DFT results

Calculations on 3R-MoSe2 (R3m) with LDA (remark: without LO-TO splitting) yield a top zone-centre optical mode of 348 cm^-1. In experiments on MoSe2 (monolayer, P63/mmc), the highest zone-centre phonon is 355.1 cm⁻¹ (monolayer, 4 K, near-resonant Raman).

With PET-MAD-S 1.6 (machine-learned potential), we obtain for VTa2W3 (P4/mmm) a volume of 16.1 Å³ per atom.